Computed values

When TaMo3Ni2 (Fmm2) is calculated with HSE06 hybrid DFT, the volume is 14.2 A^3/atom.
When ω-Zr (P6/mmm) is calculated with HSEsol, the volume is 22.5 A^3/atom. As measured, Zr (Im-3m) has a volume of 23.72 Å³/atom (diffraction).
When AuSr2O4 (I4/mmm) is calculated with HISS, the volume is 14.5 A^3/atom.
We ran EAM (force field) on Cu2Ti (P6/mmm) and found that its volume is 14.0 A^3/atom.
When YSeF (P6_3mc) is calculated with DFT (PBEsol), the volume is 20.4 A^3/atom. Experimentally, YSeF (Pnma) has a volume of 21.28 Å³/atom (diffraction).
When ordered Cd0.6Zn0.4Se0.4Te0.6 (R3m) (-0.75% biaxial strain in the (0001) plane) is calculated with DFT (PBEsol), the volume is 28.9 A^3/atom.
When SnInPdMg (P3m1) is calculated with PET-MAD-S 1.6 (machine-learned potential), the volume is 23.0 A^3/atom.
We ran r2SCAN+rVV10 on NiPSe3 (C2/m) (+2.4% biaxial strain in the (001) plane) (remark: not the ground state) and found that its volume is 22.4 A^3/atom.
When W3TaSi8 (Pmmm) is calculated with DFT (PBEsol), the volume is 13.6 A^3/atom.
We ran vdW-DF3-opt2 on Ga2Zn2Y (I4/mmm) (at 4.5 GPa) and found that its volume is 17.0 A^3/atom.
We ran DFT (PBEsol) on Ni2Al (I4/mmm) and found that its volume is 11.2 A^3/atom.
When ordered Ba0.5Sr0.5PtGe3 (Amm2) (-1.5% uniaxial strain along [001]) is calculated with DFT (PBEsol), the volume is 20.6 A^3/atom.
We ran DFT-LDA on ordered Si0.5Ge0.5O2 (Cc) and found that its volume is 14.2 A^3/atom.
When tetragonal BaO2 (I4/mmm) is calculated with DFT (PBEsol), the volume is 16.0 A^3/atom. As measured, BaO2 (I4/mmm) has a volume of 16.52 Å³/atom (diffraction).
When InCdAgSe3 (Cm) is calculated with r2SCAN meta-GGA, the volume is 28.4 A^3/atom.
We ran HSE06 hybrid DFT on Ga3Pt3Zr2Hf (Amm2) and found that its volume is 17.5 A^3/atom.